{"compound": "V2WMoS8", "space_group": "Pmm2", "method": "PBE+D3(BJ)", "unit-cell edge length a [Å]": 3.143, "length of lattice vector b [Å]": 11.79, "lattice parameter c [Å]": 5.456, "mass density [g cm⁻³]": 5.240, "average nearest-neighbor distance ⟨d_NN⟩ [Å]": 2.353, "d_min(V–first shell) [Å]": 2.338}
{"compound": "tetragonal EuLu2ZnO5", "space_group": "I4/mcm", "method": "PBE+U", "unit-cell edge length a [Å]": 6.369, "lattice parameter c [Å]": 11.31}
{"compound": "orthorhombic Sm11Ni4In9", "space_group": "Cmmm", "method": "GGA-PBE", "unit-cell edge length a [Å]": 14.72, "length of lattice vector b [Å]": 22.05, "lattice parameter c [Å]": 3.716, "expt.": "a = 14.6 Å (polycrystal, powder X-ray diffraction, on the paper's own axes)"}
{"compound": "trigonal MgCuZn4O6", "space_group": "P3m1", "method": "GGA-PBE", "unit-cell edge length a [Å]": 3.279, "lattice parameter c [Å]": 15.81, "mass density [g cm⁻³]": 5.024, "average nearest-neighbor distance ⟨d_NN⟩ [Å]": 1.990, "d_min(Mg–first shell) [Å]": 1.978, "maximum first-shell Mg–neighbour separation r_max [Å]": 2.004}
{"compound": "monoclinic GaAlO3", "space_group": "C2/m", "method": "GGA-PBEsol", "unit-cell edge length a [Å]": 12.11, "length of lattice vector b [Å]": 2.997, "lattice parameter c [Å]": 5.714, "mass density [g cm⁻³]": 4.769, "average nearest-neighbor distance ⟨d_NN⟩ [Å]": 1.807, "conventional unit cell angle β [deg]": 103.5}
{"compound": "monoclinic ordered Sn0.5Si0.5O2", "space_group": "P2_1", "method": "GGA-PBEsol", "unit-cell edge length a [Å]": 5.258, "length of lattice vector b [Å]": 8.877, "lattice parameter c [Å]": 5.286, "mass density [g cm⁻³]": 3.243, "average nearest-neighbor distance ⟨d_NN⟩ [Å]": 1.675, "conventional unit cell angle β [deg]": 119.0}
{"compound": "MoCrS2Se2", "space_group": "P3m1", "system": "+2.4% biaxial strain in the (0001) plane", "method": "rev-vdW-DF2", "unit-cell edge length a [Å]": 3.259, "lattice parameter c [Å]": 12.33, "mass density [g cm⁻³]": 5.417, "average nearest-neighbor distance ⟨d_NN⟩ [Å]": 2.417, "d_min(Mo–first shell) [Å]": 2.420, "maximum first-shell Mo–neighbour separation r_max [Å]": 2.539}
{"compound": "HfVRe", "space_group": "Imma", "system": "-1% uniaxial strain along [100]", "method": "GGA-PBEsol", "unit-cell edge length a [Å]": 5.108, "length of lattice vector b [Å]": 5.201, "lattice parameter c [Å]": 7.326, "mass density [g cm⁻³]": 14.18, "average nearest-neighbor distance ⟨d_NN⟩ [Å]": 2.716, "d_min(V–first shell) [Å]": 2.554}
{"compound": "Li3Co4SbO8", "space_group": "C2/m", "method": "PBE+U", "unit-cell edge length a [Å]": 10.27, "length of lattice vector b [Å]": 6.138, "lattice parameter c [Å]": 6.146, "conventional unit cell angle β [deg]": 125.5}
{"compound": "rhombohedral PdAu", "space_group": "R-3m", "method": "GGA-PBEsol", "unit-cell edge length a [Å]": 2.817, "lattice parameter c [Å]": 13.73, "mass density [g cm⁻³]": 16.02, "average nearest-neighbor distance ⟨d_NN⟩ [Å]": 2.807, "d_min(Pd–first shell) [Å]": 2.807, "maximum first-shell Pd–neighbour separation r_max [Å]": 2.817}
{"compound": "rhombohedral ordered Sn0.1Si0.4Ge0.5", "space_group": "R3m", "system": "(11-20) in-plane biaxial strain of -1%", "method": "GGA-PBE", "unit-cell edge length a [Å]": 4.017, "lattice parameter c [Å]": 49.25, "mass density [g cm⁻³]": 4.269, "average nearest-neighbor distance ⟨d_NN⟩ [Å]": 2.434, "d_min(Sn–first shell) [Å]": 2.560, "maximum first-shell Sn–neighbour separation r_max [Å]": 2.596}
{"compound": "monoclinic Ba2LaNbO6", "space_group": "C2/m", "system": "(001) in-plane biaxial strain of -2.4%", "method": "GGA-PBEsol", "unit-cell edge length a [Å]": 10.18, "length of lattice vector b [Å]": 5.895, "lattice parameter c [Å]": 6.180, "mass density [g cm⁻³]": 6.474, "average nearest-neighbor distance ⟨d_NN⟩ [Å]": 2.166, "d_min(Ba–first shell) [Å]": 2.678}